{"formula": "Li3Ga2AlO6", "sg": "C2/m, no. 12", "case": "(100) face, 8.6 Å thin film", "xc": "HSE06@PBE", "computed lowest direct band-gap energy E_dir [eV]": 3.865}
{"formula": "Rh3Te4", "sg": "C2/m, no. 12", "xc": "DFT (PBEsol)", "volume per atom [A^3/atom]": 21.4}
{"formula": "Al3PAs2", "sg": "P3m1", "xc": "DFT (PBE)", "ΔHf [eV atom⁻¹]": -0.53}
{"formula": "Sb4SSe3Te2", "sg": "Cm, no. 8", "xc": "SevenNet-0+D3(BJ) (machine-learned potential)", "ΔHf [eV atom⁻¹]": -0.26}
{"formula": "E-phase TiNiSi", "xc": "DFT (PBEsol)", "electronic DOS in a window of about ±0.4 eV centered on the Fermi energy [states/eV per atom]": 0.534}
{"formula": "SnSi2S2O4", "sg": "P1", "xc": "DFT (PBEsol)", "nearest-neighbor distance averaged over S atoms [Å]": 2.142}
{"formula": "SnSi5", "sg": "P3m1, no. 156", "case": "(11-20) face, H-passivated thin film, t = 4.0 Å", "xc": "DFT (r2SCAN)", "ionization potential (IP) [eV]": 5.23}
{"formula": "zinc blende CdSe", "case": "In substitutional on Cd, site fraction 1/16", "xc": "DFT (PBEsol)", "remark": "doubtful", "net μ_spin per cell [μ_B]": 0.499, "maximum spin magnetic moment on a single atom [μ_B]": 0.087}
{"formula": "beta-Si3N4", "sg": "P63/m", "observed": "Si3N4 (γ, spinel, Fd-3m): band gap = 5.05 eV", "xc": "hybrid DFT (HSE06)", "computed lowest direct band-gap energy E_dir [eV]": 5.966}
{"formula": "YAu4Ag", "sg": "F-43m, no. 216", "case": "neutral Y-on-Au antisite, 24 atoms per supercell", "xc": "DFT-LDA", "electronic DOS in a window of about ±0.4 eV centered on the Fermi energy [states/eV per atom]": 0.416}
{"formula": "Ga2NAs", "sg": "P3m1, no. 156", "case": "(11-20) face, 7.1 Å thin film", "xc": "PBEsol+D3(BJ)", "ionization potential (IP) [eV]": 5.03}
{"formula": "Ti6IrAu", "sg": "Pm-3, no. 200", "case": "Cd substitutional on Au, site fraction 1/4", "xc": "DFT-LDA", "electronic DOS in a window of about ±0.4 eV centered on the Fermi energy [states/eV per atom]": 1.202}
{"formula": "K2TiF6", "sg": "P-3m1", "case": "neutral K vacancy, 27-atom cell", "xc": "DFT (r2SCAN)", "computed widest gap in the density of states around EF [eV]": 5.428, "computed energy gap between occupied and unoccupied states [eV]": 0.000}
{"formula": "zinc blende SiGe", "case": "(110) face, H-passivated thin film, t = 13.9 Å", "xc": "r2SCANh", "electron affinity (EA) [eV]": 3.23}
{"formula": "Si3CGe2", "sg": "P3m1, no. 156", "xc": "DFT-LDA", "volume per atom [A^3/atom]": 17.0}
{"formula": "In3NPAs", "sg": "P3m1, no. 156", "case": "neutral vacancy on the N sublattice, pure-element reservoirs, 24-atom supercell", "xc": "DFT (PBEsol)", "defect formation enthalpy ΔHf [eV]": 0.08}
{"formula": "Fe3CoNi2", "sg": "Pmmm, no. 47", "xc": "MEAM (force field)", "remark": "doubtful: it relaxed to a cell whose proportions differ from the given one's by over 8%; without LO-TO splitting", "maximum zone-center phonon frequency (no LO-TO splitting) [cm-1]": 272}
{"formula": "Li3PSe4", "sg": "I-42m", "case": "(100) surface, 6.0 Å film", "xc": "DFT (PBE)", "computed lowest direct band-gap energy E_dir [eV]": 1.950}
{"formula": "Mn2NiZn", "sg": "P4/mmm, no. 123", "xc": "DFT (PBEsol)", "magnetization M [μ_B/atom]": 1.96}
{"formula": "SnSi2Ge3", "sg": "P3m1, no. 156", "case": "neutral Ge-on-Sn antisite, 24 atoms per supercell", "xc": "DFT (PBE)", "electronic DOS in a window of about ±0.4 eV centered on the Fermi energy [states/eV per atom]": 0.066}
{"formula": "TiSi2O6", "sg": "C2, no. 5", "xc": "GW (G0W0@PBE)", "computed E_gap [eV]": 7.22}
{"formula": "GeSi4C", "sg": "P3m1, no. 156", "case": "(11-20) face, 3.6 Å thin film", "xc": "DFT-LDA", "computed E_gap [eV]": 0.58}
{"formula": "delafossite PdCoO2", "case": "Fe substitutional on Co, site fraction 1/7", "xc": "DFT (PBE)", "substitution energy E_sub [eV]": -0.15}
{"formula": "Ti3MoN2", "sg": "Imm2, no. 44", "case": "(010) face, 4.1 Å thin film", "xc": "DFT (r2SCAN)", "electronic DOS in a window of about ±0.2 eV centered on the Fermi energy [states/eV per atom]": 0.887}
{"formula": "ScZnInO4", "sg": "R3m, no. 160", "case": "neutral vacancy on the Sc sublattice, pure-element reservoirs, 28-atom supercell", "xc": "MACE-MPA-0 (machine-learned potential)", "defect formation enthalpy ΔHf [eV]": 11.34}
{"formula": "PtTe", "sg": "R-3m, no. 166", "case": "neutral O interstitial, 28-atom supercell, Pt-rich conditions", "xc": "SCAN", "remark": "doubtful: it includes the strain energy of another functional's geometry", "defect formation enthalpy ΔHf [eV]": -0.44}
{"formula": "AlIn2GaO6", "sg": "R3", "xc": "SevenNet-l3i5 (machine-learned potential)", "volume per atom [A^3/atom]": 11.3}
{"formula": "SnPbGe2", "sg": "Pmn2_1, no. 31", "case": "(100) face, 6.6 Å thin film", "xc": "DFT (PBEsol)", "electronic DOS in a window of about ±0.2 eV centered on the Fermi energy [states/eV per atom]": 0.390}
{"formula": "karrooite (MgTi2O5)", "case": "neutral vacancy on the Mg sublattice, pure-element reservoirs, 48-atom supercell", "xc": "SevenNet-0 (machine-learned potential)", "defect formation enthalpy ΔHf [eV]": 7.48}
{"formula": "A-type Sc2O3", "observed": "Sc2O3 (Ia-3): volume = 11.89 Å³/atom (296 K, diffraction)", "xc": "DFT (PBEsol)", "volume per atom [A^3/atom]": 10.8}
{"formula": "Mg2Cd2HgTeSe4", "sg": "C2", "case": "(100) surface, 19.4 Å film", "xc": "DFT (r2SCAN)", "remark": "doubtful: the cells may differ in a second way, such as a distortion that only some of them made, so their differences needn't come from the stated change", "surface formation energy [J m⁻²]": 0.69}
{"formula": "Si7CGe6", "sg": "R3m, no. 160", "xc": "DFT (PBEsol)", "a [Å]": 3.813, "c [Å]": 65.55}